15R-SiC (R3m), -0.75% biaxial strain in the (0001) plane
functional: BLYP
m$_e$*: 0.37 m_0
experiment: unstrained SiC (15R, R3m): electron mass = 1 m_e

WTiN$_2$ (R-3m, No. 166), pressurized to 3 GPa
functional: PBEsol
ΔV/V: -0.832 %

Pr2SnAu2 (P4/mbm)
functional: PET-OMat-S (machine-learned potential)
C$_{44}$: 29.22 GPa
Poisson's ratio from the Hill-averaged bulk and shear moduli: 0.328
v$_L$ (polycrystal): 3.206 km s⁻¹
polycrystalline transverse sound velocity: 1.621 km s⁻¹
elastic-constant Debye temperature T$_D$: 181.8 K

spinel Cr$_2$ZnS$_4$
functional: PET-OMat-S (machine-learned potential)
volume: 18 Å3/atom
experiment: volume = 17.72 Å³/atom (diffraction)

ZnSiO$_3$ (C2/m, No. 12), +3% axial strain in the [010] direction
functional: rigid-ion Morse (force field)
remark: doubtful: it relaxed to a cell whose proportions differ from the given one's by over 8%
strain-induced change in total energy: 5.101 meV per atom
applied uniaxial stress (σ > 0 for tension): 5.045 GPa

tetragonal CuI
functional: r²SCAN+rVV10
lowest optical-branch frequency at the BZ center (negative for an imaginary mode): -26.20 cm-1

Ti$_2$ZrHfO$_8$ (Cmm2, No. 35)
functional: MS2
remark: doubtful: the result may have an error that comes from the set-up or the analysis
m$_e$*: 1.31 m_0

Sr2RuBiO6 (Fm-3m)
functional: RPBE
remark: not the ground state
net spin moment: 0.3 μB/atom

Al$_3$ScO$_6$ (R-3, No. 148)
functional: SevenNet-l3i5 (machine-learned potential)
lowest optical-branch frequency at the BZ center (negative for an imaginary mode): 166.8 cm-1

ZrCl$_4$ (P2/c, No. 13), (001)-plane biaxial strain: -1.2%
functional: PBE+D3(BJ)
longest center-to-vertex distance in the Zr coordination polyhedron: 2.674 Å
strain perpendicular to the (001) plane: 0.650 %

ZnGeAs$_2$ (R3m, No. 160), [1-100]–[0001] shear strain: +5.4%
functional: PBEsol
calculated band gap E$_g$: 0.0 eV
experiment: unstrained ZnGeAs2 (chalcopyrite, I-42d): band gap = 1.15 eV (300 K)

SnInAg$_6$ (Pmm2, No. 25), (100)-plane biaxial strain: +1.5%
functional: r²SCAN+D3(BJ)+SOC
density of states within about 0.2 eV of the Fermi energy: 0.282 states/eV per atom
strain-induced change in total energy: 3.607 meV per atom
mean in-plane stress (negative in compression): 1.913 GPa

Ti$_2$CN (P3m1, No. 156), -2.4% axial strain in the [0001] direction
functional: LDA
density of states within about 0.4 eV of the Fermi energy: 0.299 states/eV per atom

TiHfPbSrO$_6$ (I-4, No. 82), (100)-plane biaxial strain: -2%
functional: PBE
volume: 13 Å3/atom

TiPt$_6$Si$_2$ (P-6, No. 174), -3% equibiaxial strain in (0001), other strain components zero
functional: r2SCAN
mean NN distance: 2.442 Å
smallest first-neighbour distance of titanium: 2.430 Å
longest center-to-vertex distance in the Ti coordination polyhedron: 2.680 Å

KNO$_3$ phase IV (Pnma, No. 62)
functional: LDA
volume: 14 Å3/atom
experiment: volume = 15.96 Å³/atom (298 K, diffraction)

TiZrN$_2$ (Pmmn, No. 59)
functional: PBE
density of states within about 0.2 eV of the Fermi energy: 0.335 states/eV per atom

Mg$_4$Te$_3$S (Cm, No. 8)
functional: r2SCAN
m$_h$* (harmonic average over directions): 0.560 m_0

Sc$_3$GaN$_4$ (Pmmm, No. 47)
functional: HSE06
calculated band gap E$_g$: 1.6 eV

Fe$_2$Li$_2$PAs (P4mm, No. 99), -1.5% axial strain in the [001] direction
functional: PBEsol
density of states within about 0.2 eV of the Fermi energy: 0.564 states/eV per atom

Ta$_2$O$_5$ (Pmmn, No. 59), (100)-plane biaxial strain: +1.5%
functional: PBE
unit-cell parameter a: 3.826 Å
cell length b: 13.32 Å
unit-cell edge length c: 3.964 Å
ρ$_{calc}$: 7.263 g/cc
mean NN distance: 1.909 Å
smallest first-neighbour distance of oxygen: 1.859 Å
experiment: unstrained Ta2O5 (orthorhombic): density = 8.02 g/cm³ (theoretical density)

Bi$_2$MnSe$_2$Te$_2$ (R3m, No. 160)
functional: LDA
net spin moment: 0.7 μB/atom

PtPdTe2Se2 (Pm), +2.4% uniaxial strain along [010], other dimensions held
functional: PBEsol
mean NN distance: 2.599 Å
smallest first-neighbour distance of palladium: 2.589 Å
longest center-to-vertex distance in the Pd coordination polyhedron: 2.680 Å

Al2O3 (R-3)
functional: PBE
calculated minimum direct band gap: 5.677 eV
experiment: Al2O3 (α, R-3c): band gap = 8.8 eV (300 K)

AlSc$_2$Ga$_3$PN$_5$ (P3, No. 143), (11-20)-plane biaxial strain: +4.5%
functional: HSE06
calculated minimum direct band gap: 3.066 eV

ZnMg$_3$S$_4$ (C2/m, No. 12), +2.4% equibiaxial strain in (010), other strain components zero
functional: LAK
m$_e$*: 0.37 m_0

omega-Ta
functional: PET-MAD-S 1.6 (machine-learned potential)
volume: 18 Å3/atom
experiment: Ta (P-421m): volume = 18.44 Å³/atom (295 K, diffraction)

bcc W
functional: r2SCAN
density of states within about 0.2 eV of the Fermi energy: 0.392 states/eV per atom
mean Fermi speed: 8.545 10⁵ m/s

ZnMnNa$_2$P$_2$ (P-4m2, No. 115)
functional: SevenNet-0 (machine-learned potential)
ΔH$_f$: -0.4 eV/atom

Hg$_2$Cd$_2$S$_2$TeSe (Pm, No. 6), +0.8% axial strain in the [001] direction
functional: Stillinger-Weber (force field)
strain-induced change in total energy: 0.379 meV per atom
applied uniaxial stress (σ > 0 for tension): 0.546 GPa

SnNiO$_2$Cl$_2$, ultrathin sheet, uniaxial strain of +1.5% parallel to the shortest primitive vector
functional: PBE+U
net spin moment: 0.3 μB/atom

Ti$_4$ZrHfN$_6$ (C2/m, No. 12)
functional: r²SCAN+SOC
density of states within about 0.4 eV of the Fermi energy: 0.370 states/eV per atom